Q: What does r2SCAN give for silicon(IV) sulfide (SiS₂) (C2/c)?
A: The rigidity modulus is 8 GPa and the Young's modulus E is 20 GPa.

In the lab, Ta2O5 (phase not stated) shows a band gap of 4.2 eV (300 K).
Task: estimate the HSE06 result for tantalum(V) oxide (Ta₂O₅) (I-4).
Answer: calculated energy band gap 4.42 eV

Task: estimate the r2SCAN+U result for Fe₃Co₂Li₃O₈ (Im-3m).
Answer: net spin moment 0.00 μB/atom

Experimentally, Hf3N4 (I-43d) has a volume of 10.75 Å³/atom (diffraction).
Q: What does r2SCAN give for Hf3N4 (Cmcm)?
A: The volume per atom is 11.9 A^3/atom.

Task: estimate the PBEsol result for TiZrSi (112) (I4/mmm).
Answer: vacuum work function 4.21 eV

Q: What does r2SCAN give for BeCuGePN₄ (110) (I-4)?
A: The specific surface energy is 1.99 J/m².

Task: estimate the r2SCAN+rVV10 result for Be₂CdHgTe₄ (I-4).
Answer: bulk modulus B 51 GPa

Q: What does r2SCAN give for WLu₃Tl₃O₁₂ (0001) (R3)?
A: The specific surface energy is 0.69 J/m².

Q: What does r2SCAN+D4 give for Sb₃Te₄ (R-3m)?
A: The formation energy per atom is -0.05 eV/atom.

Q: What does r2SCAN+rVV10 give for Ta₂SrCs₂O₇ (I4/mmm)?
A: The calculated energy band gap is 2.57 eV.

Task: estimate the r2SCAN result for a neutral O vacancy in Na3B3Te2O12 (Ia-3d).
Answer: change in total cell magnetization due to one vacancy 0.00 μ_B

Task: estimate the r2SCAN result for InKTe₂ (100) (I4/mcm).
Answer: VBM depth below vacuum 5.62 eV

Task: estimate the r2SCAN result for Ag₂SrSiTe₄ (I-42m).
Answer: net spin moment 0.00 μB/atom

In experiments on MnO (Fm-3m), the ordered moment is 5 μB (for Mn, neutron diffraction).
Q: What does r2SCAN give for manganese monoxide (MnO) (P6₃/mmc)?
A: The maximum magnetic moment on an individual atom is 3.97 μ_B, the magnetic polarization J is 0.00 T and the magnetic energy difference ΔE = E_other − EFM (lowest-energy other order) is -151 meV per magnetic atom.

Q: What does the study of doping limits (r2SCAN, against HSE06's band edges) give for InGa2O3N (R3m)?
A: The p-type Fermi level limit above Ev is 2.50 eV and the n-type doping limit below the conduction band minimum is -0.90 eV.

Q: What does r2SCANh give for Cu₁₁O₁₂ (C2/m)?
A: The calculated minimum vertical gap between the valence and conduction bands is 0.95 eV, the calculated density is 6.07 g/cm3 and the signed distance to the hull of all other phases (positive above) is 41 meV/atom.